Crystal	Space group	System	Method	Remark	Result	expt.
ZrTiGeSi3	C2	(100) surface, 6.5 Å slab	PBE	-	work function 3.82 eV	-
TiNbC2	R-3m	(11-20) surface, 7.7 Å slab	PBE	-	density of states within about 0.2 eV of the Fermi level 0.334 states/eV per atom	-
Co2AlSi2	P-3m1	(0001) surface, 9.3 Å slab	PBEsol	-	density of states within about 0.2 eV of the Fermi level 0.274 states/eV per atom	-
titanium dioxide-II	-	N substitutional on O (N_O), on 1 of 16 sublattice sites	r2SCAN	-	substitution energy 5.01 eV	-
tetradymite Bi2Te2S	-	free-standing 2D crystal, 1-layer	PBE+D3(BJ)	-	electron affinity 4.41 eV	-
Hf3CN2	P2/m	S substitutional on N (S_N) (site 2 of 3), on 1 of 8 sublattice sites	rSCAN	doubtful: it includes the strain energy of another functional's geometry	substitution energy 2.85 eV	-
GeO (germanium monoxide)	P4/nmm	free-standing 2D crystal, 1-layer	r2SCAN+rVV10	-	ionization potential 5.97 eV	-
Al4N3F3	C2	(100) surface, 4.1 Å slab	PBEsol	-	surface energy 1.95 J/m²	-
Li5TiP3	P-1	neutral antisite Li on the Ti sublattice (Li_Ti), supercell size: 36 atoms, reference: pure elements	PBE	doubtful: it includes the strain energy of another functional's geometry	formation energy 3.40 eV	-
Nb3AlCN3	Pmm2	-	PBEsol	-	density of states within about 0.4 eV of the Fermi level 0.335 states/eV per atom	-
ZnBi2Se4	-	As substitutional on Se (As_Se) (next to 3 Zn) in a sheet, As doping level: 6.25%	PBEsol	-	work function 5.43 eV	-
InAlO3	R3c	-	r2SCAN	-	volume 10.2 Å³ per atom	-
W2Mo3	C2/m	(100) surface, 12.8 Å film	PBEsol	-	theoretical band gap 0.00 eV	-
KY2AgO4	C2/m	(010) surface, 3.4 Å slab	PBEsol	-	theoretical smallest direct gap 2.232 eV	-
CdZn3SO3	Pm	Sb substitutional on Cd (Sb_Cd), ε_biaxial = +1.5%, strain plane (001) in the ordered-cell basis, doping level 1/4	PBE	-	theoretical widest gap near the Fermi level 0.992 eV; theoretical gap between filled and empty levels 0.000 eV	-
AlN	Fm-3m	(110) surface, 4.3 Å film	PBEsol	-	work function 4.43 eV	AlN (P63mc): work function = 4.7 eV
Cu2ZnSnS4	I-42m	Ga substituting for Sn, 1 in 4	PBE	doubtful: it includes the strain energy of another functional's geometry	substitution energy -0.86 eV	-
Cd3Zn3S5Te	P3m1	Al substitutional on Zn (Al_Zn) (site 1 of 3), on 1 of 9 sublattice sites	PBE0	-	theoretical widest gap near the Fermi level 0.826 eV; theoretical gap between filled and empty levels 0.000 eV	-
beta-lithium gallate	-	(100) surface, 13.5 Å slab	PBEsol	-	electron affinity 3.73 eV	-
NbW2	I4/mmm	(001) surface, 4.8 Å film	PBE	-	work function 3.93 eV	-
Si3C	P-4m2	Al substituting for Si (next to 4 Si), 8.33% Al	WC	-	density of states within about 0.4 eV of the Fermi level 0.202 states/eV per atom	-
RuO2 (ruthenium(IV) oxide)	P4_2/mnm	W substitutional on Ru (W_Ru), on 1 of 8 sublattice sites	PET-MAD-S 1.6 (machine-learned potential)	-	substitution energy -3.18 eV	-
Li2BaMgAs2O8	P-3	-	PBEsol+D3	-	formation energy -2.14 eV per atom	-
Ru3Rh4	C2/m	(100) surface, 8.9 Å film	PBE	-	surface energy 2.61 J/m²	-
L12 LaPb3	Pm-3m	-	SevenNet-0 (machine-learned potential)	-	formation energy -0.45 eV per atom	formation enthalpy = -49.18 kcal/mol (AuCu3 type, 298 K, DTA)
ScInO3	R32	neutral vacant Sc site (Va_Sc), 40 atoms per supercell	PBEsol	-	net spin moment of the cell 2.999 μB; largest spin moment on one atom 0.346 μB	-
InGaS3	C2/m	(001) surface, 21.0 Å slab	r2SCAN	doubtful: the gap is so narrow that the bands may be crossed or inverted	theoretical smallest direct gap 0.158 eV	bulk InGaS3 (P61): band gap = 2.73 eV (imaging spectroscopic ellipsometry)
Se (selenium)	C2	-	vdW-DF-cx	doubtful: it relaxed to a cell whose proportions differ from the given one's by over 8%	theoretical band gap 0.35 eV	Se (P3121): band gap = 1.8 eV (298 K)
SnGeSb4Te8	P-1	neutral vacant Sb site (Va_Sb) (site 1 of 2), 28 atoms per supercell	PBEsol	-	mean outward shift of the defect site's first shell of neighbours -0.143 Å; largest shift of a host atom 0.280 Å	-
ThOS	P4/nmm	(100) surface, 5.9 Å film	r2SCAN	-	electron affinity 2.63 eV	-
In2GaAl3Sb6	C2	-	PBE	-	density 4.788 g/cm³; mean distance to the nearest neighbour 2.722 Å; lattice constant a 14.21 Å; lattice constant b 6.352 Å; lattice constant c 8.999 Å; β of the conventional cell 108.4 °	-
HfZr3C3N	Amm2	-	PBE	-	mean distance from C to its 6 nearest neighbours 2.332 Å	-